Simulation summary

Measurements on ZnGeP2 (I-42d) find a = 5.465 Å.
Task: estimate the BLYP result for chalcopyrite-type ZnGeP2.
Answer: lattice parameter a 5.601 Å and unit cell dimension c 11.053 Å

Experimentally, Cs3Bi2Br9 (P-3m1) has a = 7.967, c = 9.842 Å (layered vacancy-ordered perovskite, 300 K, powder XRD).
Q: What does PBE0 give for Cs3Bi2Br9 (space group P-3m1)?
A: The lattice parameter a is 8.149 Å and the unit cell dimension c is 10.025 Å.